Calculated properties

Calculations on Ta2B (space group I4/mcm) (+1.5% uniaxial strain along [100]) with GGA-PBEsol yield a volume of 14 Å³/atom. In the lab, unstrained Ta2B (I4/mcm) shows a volume of 13.56 Å³/atom (diffraction). Calculations on Te (space group P41) with LDA yield a volume of 31 Å³/atom. Experiment gives Te (P3221) a volume of 33.77 Å³/atom (diffraction). With SevenNet-l3i5 (machine-learned potential), we obtain for CaRhSe3 (space group Cmcm) a bulk modulus of 57 GPa. With LDA, we obtain for Pb2AlTaO6 (space group P4/mmm) (P4/mmm order with 67% unlike pairs) an energy relative to the Fm-3m order of 38.95 meV/atom. Calculations on Bi2Si3O9 (space group P63/m) (+1.2% uniaxial strain along [1-100]) with M11 yield a computed smallest direct gap of 10.68 eV. Calculations on CrSn12 (space group Im-3) with GGA-PBEsol yield a net magnetic moment of 0.2 μB/atom. With PET-OMat-S (machine-learned potential), we obtain for CoCr6Ni (space group P-6m2) a volume of 11 Å³/atom. Calculations on Cs2La2Se3Te (space group P3m1) with optPBE-vdW yield a mean electron effective mass of 0.65 m_e. Calculations on NiAs-type SeTi with PBEsol+DMFT yield a largest lasting moment of a d shell in the paramagnet of 0.265 μB, a largest instantaneous moment of a d shell of 1.667 μB and a mass enhancement of the quasiparticles of 1.356. With r²SCAN, we obtain for Al6HfY3Zn2 (space group R3m) a density of states within about 0.4 eV of the Fermi level of 0.558 states/eV per atom. Calculations on AlCuGa2O5 (space group P3m1) with r2SCAN+rVV10 yield a computed band gap of 0.0 eV. Calculations on Bi4SSe4Te (space group C2/m) with HSE yield a computed band gap of 0.9 eV. With GGA-PBEsol, we obtain for Au4Bi3Sb (space group I4/mmm) a volume of 24 Å³/atom. With LDA, we obtain for Be2S3SeZn2 (space group P3m1) a volume of 17 Å³/atom. With r²SCAN, we obtain for CoGeLa (space group I4_1md) a density of 7.172 g/cm³, a mean distance to the nearest neighbour of 2.582 Å, a lattice constant a of 4.281 Å, a lattice constant c of 13.67 Å and a mean distance from the Ge site to its 3 nearest neighbours of 2.379 Å. With LDA, we obtain for Cd3Hg2S4Se (space group I-4m2) (remark: doubtful: the gap is so narrow that the bands may be inverted) a mean electron effective mass of 0.03 m_e. With GGA-PBEsol, we obtain for Hf2O8SiZr (space group Pm) (at the lattice parameters of Hf2ZrTiO8) a mean distance to the nearest neighbour of 1.895 Å and a mean distance from the Si site to its 5 nearest neighbours of 1.815 Å. With SevenNet-l3i5 (machine-learned potential), we obtain for AuBiOSe (space group P4/nmm) (remark: without LO-TO splitting) a highest zone-center phonon frequency of 418 cm-1. With CHGNet 0.3.0 (machine-learned potential), we obtain for rutile O2Ru a volume of 11 Å³/atom. Experiment gives it a volume of 10.46 Å³/atom (diffraction). With PBEsol+DMFT, we obtain for Sr2IrCoSi2 (space group P-4m2) a largest lasting moment of a d shell in the paramagnet of 0.091 μB, a largest instantaneous moment of a d shell of 1.349 μB and a mass enhancement of the quasiparticles of 1.075. With SevenNet-0 (machine-learned potential), we obtain for Se2Te4VW2 (space group P3m1) (remark: doubtful: it includes the strain energy of another functional's geometry) a formation energy of -0.3 eV/atom. Calculations on Ca2ZnGe (space group Fm-3m) with AM05 yield a bulk modulus of 43 GPa. With r²SCAN, we obtain for PtNi8 (space group I4/mmm) (spins ferromagnetic) a volume of 11 Å³/atom. Calculations on GaTi5 (space group Cmmm) with MACE-MPA-0 (machine-learned potential) yield a volume of 17 Å³/atom.